KGa2Mo6N9 (space group P-6) by r2SCAN meta-GGA -> atomic volume 12 Å³/atom
tetragonal AlCuSi₂P₄ (space group #121) by r2SCAN meta-GGA -> atomic volume 18 Å³/atom
tetragonal NiCu₇O₈ (space group #123) by r2SCAN+U -> atomic volume 10 Å³/atom
Cs6BSb3 (space group P21/m) by r2SCAN+rVV10 -> atomic volume 40 Å³/atom
CsU2Pt4 (space group Immm) by r2SCAN meta-GGA -> atomic volume 24 Å³/atom
tetragonal Zn₄Nd₅Cl₂ (space group #139) by r2SCAN+rVV10 -> atomic volume 24 Å³/atom
cubic SnCdF₆ (space group #201) by r2SCAN+rVV10 -> atomic volume 16 Å³/atom; vs measured: SnCdF6 (R-3): volume = 15.06 Å³/atom (diffraction)
CsTa35Nb20Bi10 (space group P4/m) by r2SCAN meta-GGA -> atomic volume 23 Å³/atom
cubic ScK₃F₆ (space group #206) by r2SCAN meta-GGA -> atomic volume 19 Å³/atom
NiTeO3 (space group R-3) by r2SCAN+U -> atomic volume 15 Å³/atom
monoclinic CdSe₂O₅ (space group #15) by r2SCAN+rVV10 -> atomic volume 15 Å³/atom; vs measured: volume = 14.89 Å³/atom (298 K, diffraction)
orthorhombic Ti₃BO (space group #63) by r2SCAN meta-GGA -> atomic volume 11 Å³/atom